compound	symmetry	case	experiment	method	remark	result
scheelite-type O₄VY	-	bismuth substituting for yttrium, substituted fraction x = 1/4	-	DFT (r2SCAN)	-	substitutional energy 7.03 eV
rocksalt NpSb(001)	-	t_film = 9.2 Å	-	DFT (PBEsol)	-	average DOS within approximately ±0.2 eV of the Fermi level 4.303 states/eV per atom; spin polarization ratio near the Fermi energy 97.16 %; highest spin magnetic moment among all atomic sites 3.677 μ_B
monoclinic Ba₂CaSr₆(100)	#12	t_film = 6.2 Å	-	DFT (r2SCAN)	-	electron work function 2.46 eV
hexagonal SnTi₃	-	tantalum substituting for tin, substituted fraction x = 1/6	-	r²SCAN+SOC	-	substitutional energy 1.72 eV
trigonal AlAuCa	#157	-	-	DFT (PBEsol)	-	average DOS within approximately ±0.4 eV of the Fermi level 0.536 states/eV per atom
rhombohedral Au₃KLi₂P₂	#166	-	-	SevenNet-0+D3(BJ) (machine-learned potential)	-	volume 20.2 A^3/atom
orthorhombic Cu₃Ga₈Pd₂(010)	#65	t_film = 18.4 Å	-	optPBE-vdW	doubtful	average DOS within approximately ±0.2 eV of the Fermi level 0.296 states/eV per atom
CdLi₂Sb	-	film with its surfaces parallel to the (110) planes, around 7 angstroms thick, outermost cadmium swapped out for zinc	-	DFT (r2SCAN)	-	electron work function 3.88 eV
monoclinic Na₂H₆N₄C₄O₅F	#8	dopants close together	-	DFT (PBEsol)	-	calculated largest spacing between adjacent energy levels near the Fermi level 2.162 eV; calculated E_gap (HOMO-LUMO) 2.162 eV
monoclinic Co₂CuVZr₂	#12	-	-	DFT (PBEsol)	-	volume 14.2 A^3/atom
orthorhombic inverse perovskite OSiSr₃	-	germanium substituting for silicon, substituted fraction x = 1/8	-	DFT (PBEsol)	-	substitutional energy -0.49 eV
trigonal Co₂Fe₂NiPt(101̄0)	#164	t_film = 7.0 Å	-	EAM (force field)	doubtful: the cells may differ in a second way, such as a distortion that only some of them made, so their differences needn't come from the stated change	surface energy 2.28 J/m^2
tetragonal Ca₂PdPt₃Zn₄	#115	lithium substituting for zinc (site 2 of 3), substituted fraction x = 1/16	-	DFT (r2SCAN)	-	lattice parameter a 4.154 Å; c-axis lattice parameter 10.65 Å; average distance from the dopant site to its 4 nearest neighbors 2.578 Å; volume change per atom -0.222 %
KMnVF6	P312	(11-20) surface, 10.9 Å film	-	hybrid DFT (HSE06)	-	ionisation energy 6.71 eV
rhombohedral Ca₄O₆Pd	#167	magnesium substituting for calcium (6-fold site), substituted fraction x = 1/16	-	DFT (r2SCAN)	-	substitutional energy 0.65 eV
InAl6N7	Imm2	Mg substituting for Al (site 2 of 3), 8.33% Mg	-	DFT (r2SCAN)	-	total magnetic moment per cell 1 μ_B; highest spin magnetic moment among all atomic sites 0.228 μ_B
orthorhombic Al₆Cu₂RuW	#38	neutral antisite tungsten on the copper sublattice (14-fold site), 30-atom supercell	-	r²SCAN+D3(BJ)-ATM	-	average DOS within approximately ±0.4 eV of the Fermi level 0.380 states/eV per atom
trigonal Al₉NiPt₅	#156	neutral aluminum vacancy (site 1 of 9), 45-site supercell, all Δμ = 0 relative to the elemental phases	-	hybrid DFT (HSE06)	doubtful: it includes the strain energy of another functional's geometry	energy of formation 2.64 eV
SnPt2SSe5	P3m1	Te substituting for S, 1 in 4	-	DFT (LDA)	doubtful: it includes the strain energy of another functional's geometry	substitutional energy -0.01 eV
rhombohedral CaNiO₈Sc₄	#160	chlorine substituting for oxygen (next to 1 Ni and 3 Sc), substituted fraction x = 1/16	-	vdW-DF-cx	-	total magnetic moment per cell 3 μ_B; highest spin magnetic moment among all atomic sites 1.500 μ_B
BaSn5Te6	C2/m	-	-	hybrid DFT (HSE06)	-	calculated band gap 0.85 eV
orthorhombic O₃TiZn	#36	-	O3TiZn (R-3): formation enthalpy = -309.1 kcal/mol (298 K)	DFT (LDA)	doubtful: it includes the strain energy of another functional's geometry	enthalpy of formation -2.69 eV atom⁻¹
orthorhombic CaZn	#63	-	a = 4.202, b = 11.61, c = 4.442 Å (quoted from ICSD entry 58944, on the paper's own axes)	DFT (r2SCAN)	-	lattice parameter a 4.204 Å; lattice constant b 11.18 Å; c-axis lattice parameter 4.450 Å
tetragonal Al₂Co₂IrMn₂Pt	#115	copper substituting for iridium, substituted fraction x = 1/4	-	DFT (PBEsol)	-	average DOS within approximately ±0.4 eV of the Fermi level 0.466 states/eV per atom; spin polarization ratio near the Fermi energy 43.92 %; total magnetic moment per cell 35.26 μ_B; highest spin magnetic moment among all atomic sites 3.174 μ_B
tetragonal CaNiP₂Pd	#119	-	-	DFT (PBEsol)	-	enthalpy of formation -0.89 eV atom⁻¹
Sc₃Zr	-	film with its surfaces parallel to the (0001) planes, around 8 angstroms thick, outermost scandium swapped out for lutetium	-	HSE12s	-	electron work function 3.94 eV
cubic Cr₂W	#227	-	-	AM05	-	average DOS within approximately ±0.4 eV of the Fermi level 1.308 states/eV per atom
monoclinic Al₆Co₂Ni₃Pt(100)	#10	t_film = 12.2 Å	-	DFT (r2SCAN)	-	electron work function 4.76 eV
orthorhombic CdN₂Ti	#33	-	-	DFT (r2SCAN)	-	calculated band gap 2.37 eV
stannite CdCu₂GeSe₄	-	gallium substituting for copper, substituted fraction x = 1/8	-	optB88-vdW	-	calculated E_gap (HOMO-LUMO) 0.000 eV
orthorhombic Cu₃NiPt	#44	-	-	DFT (r2SCAN)	-	average DOS within approximately ±0.2 eV of the Fermi level 0.627 states/eV per atom
triclinic CGe₄SiSn₄	#1	-	-	WC	doubtful: it includes the strain energy of another functional's geometry	ΔE_mix vs. I4̄ Si₅CGe₄ and I4̄ Sn₅CGe₄ 0.806 meV per atom